{"formula": "cubic Laves phase Rh2La", "xc": "r2SCAN+D3", "V/N [Å³/atom]": 18.4, "experiment": "volume 18.49 Å³/atom (diffraction)"}
{"formula": "hexagonal Mo5Ge3", "sg": "P6_3/mcm, No. 193", "xc": "PBE+D3", "V/N [Å³/atom]": 15.0}